First-principles data

With r2SCAN, we obtain for Pd9Tl2Pb [P4/mmm] a volume of 17 Å³ per atom.
With r2SCAN, we obtain for UAl4 [I4/mmm] (no spin) a density of 6.17 g/cm³, a cohesive energy of 3.90 eV/atom and a states at Fermi level of 2.117 per eV per atom. When UAl4 (Imma) is measured, the density is 6 g/cm³ (293 K).
Calculations on the Ca impurity in a 20 nm Ga17In19N36 layer with VASP (PBE+U) yield a level above the valence edge of 0.4944 eV, a barrier to electron capture of 0.246 eV, a log10 of the SRH lifetime of -6.73 s and a log10 of the internal quantum efficiency at 10 A/cm² of 1.74 %.
Calculations on TlScO2 [R-3m] with r2SCAN yield a calculated least direct gap of 1.40 eV.
With r2SCAN, we obtain for δ-AlO(OH) [Pmn21] a density of 3.53 g/cm³, an energy above competing phases of 26 meV/atom and a cohesive energy of 5.37 eV/atom. When it is measured, the density is 3.533 g/cm³ (δ).
With r2SCAN, with faces that PET-OMat relaxed and DFT didn't, we obtain for CaWO4 [I41/a] a formation energy of a 5 nm particle, from slabs that a learned potential alone relaxed of -2.824 eV per atom.
With r2SCAN, we obtain for Ra4Sr2Al9 [R-3m] an energy of formation of -0.2 eV per atom.
With r2SCAN, we obtain for GdCu [Cmcm] a density of 8.34 g/cm³, an energy above competing phases of -36 meV/atom, a cohesive energy of 4.15 eV/atom and a states at Fermi level of 0.76 per eV per atom.
Calculations on CrGeTe2 [P4/mmm] with HSE06 yield a largest atomic moment of 3.99 μB, a magnetisation of 0.48 T and a lead of parallel spins over the best other order of 40 meV per magnetic atom.
With HSE06, we obtain for ilmenite NaBiO3 [R-3] an energy of formation of -1.1 eV per atom.
With r2SCAN, we obtain for rock-salt AgCl [Fm-3m] an energy of formation of -0.6 eV per atom. When it is measured, the formation enthalpy is -127 kJ/mol (cubic, 298 K).
Calculations on CsTaSe3 [P63/mmc] with PBE yield an energy of formation of -1.0 eV per atom.
Calculations on beta-ThSi2 with r2SCAN+rVV10 yield a bulk modulus of 117 GPa, a shear modulus of 54 GPa and a Young's modulus of 139 GPa.
Calculations on CaSi2B2O8 [P21/c] with r2SCAN yield an energy of formation of -3.0 eV per atom.
With our DFT code (PBEsol), we obtain for Cu: the Cu(111) surface with 1 F and 2 S added, structure d7359c an energy from the start of -0.90 eV.
Calculations on ScOI (100) [C2/m] with DD-RSH-CAM, with the vacuum from r2SCAN+rVV10 yield an ionisation energy by DD-RSH-CAM of 6.59 eV and an electron affinity by DD-RSH-CAM of 2.65 eV.
With r2SCAN+rVV10, we obtain for ThSe2 (111) [Fm-3m] a surface energy of 0.6 J/m².
Calculations on Ca6AlSbO2 [Fm-3m] with r2SCAN yield a density of 3.16 g/cm³, an energy above competing phases of -15 meV/atom, a cohesive energy of 4.13 eV/atom and a states at Fermi level of 0.02 per eV per atom.
With r2SCAN, we obtain for Ti2Ag2O [P-3m1] a calculated band gap of 0.0 eV.
With r2SCAN+rVV10, we obtain for Ba4Al3Si3H4 [R3m] a density of 3.95 g/cm³, an energy above competing phases of 21 meV/atom, a cohesive energy of 3.68 eV/atom and a states at Fermi level of 0.10 per eV per atom.
With PBE, we obtain for AcPd2In3 [P6/mmm] a density of 9.25 g/cm³, an energy above competing phases of 12 meV/atom, a cohesive energy of 3.60 eV/atom and a states at Fermi level of 0.46 per eV per atom.
Calculations on NaYPo2 [R-3m] with r2SCAN+rVV10 yield a density of 6.59 g/cm³, an energy above competing phases of -90 meV/atom and a cohesive energy of 3.88 eV/atom.
With Quantum ESPRESSO (PBE, unrelaxed), we obtain for HfRu (B2) at Ru richness 0.75 a share of {100} facets of 3.99 %, a share of the leading facets of 73.9 % and a mean work function of 4.27 eV.
With r2SCAN, we obtain for TlGaF6 [R-3] a hole mass in the heaviest direction of 4.87 mₑ, a holes' distance to the next band at their edge of 0.10 eV, an electrons' least distance to the next band, among the states near their edge of 5.00 eV and a holes' least distance to the next band, among the states near their edge of 0.04 eV.
Calculations on the (10-12) surface of CdGeI3 [P-31m] with r2SCAN+D4 (remark: perhaps lowered by a distortion) yield a surface energy of 0.1 J/m².
With PBE, we obtain for Ir2Be (101) [I4/mmm] a work function of 4.8 eV.
With BEEF-vdW, we obtain for CsRbK2F4 [P4/mmm] an energy of formation of -2.8 eV per atom.
Calculations on NdGaO3 [Pnma] with G₀W₀@r2SCAN (remark: 4f levels left out) yield a least direct gap by G0W0 from r2SCAN of 6.21 eV and an excess of the least direct gap over the band gap by G0W0 from r2SCAN of 0.12 eV. Experiment gives NdGaO3 (Pnma) a smallest direct gap of 6.29 eV (generalized ellipsometry).
With VASP (PBEsol), we obtain for GeO2 incorporating 5% SnO2 and 10^16 aluminum atoms per cm³, grown at 800 °C with anion share 1 under a hydrogen pressure of 10^0 bar and subsequently heat-treated at 800 °C (remark: hydrogen from H2 or its compound with the anion, whichever gives it the lower chemical potential; an upper limit) a log10 of the compensating charge per cm³ of 12.
Calculations on BaLaBi (001) [I4/mmm] with PBE yield a work function of 1.9 eV.
Calculations on TiN: the TiN(001) surface with 1 N and 4 O added, structure 0e962f with r2SCAN yield an energy from the start of -8.43 eV.
With r2SCAN, we obtain for BiBO3 [Pnma] an energy of formation of -1.9 eV per atom.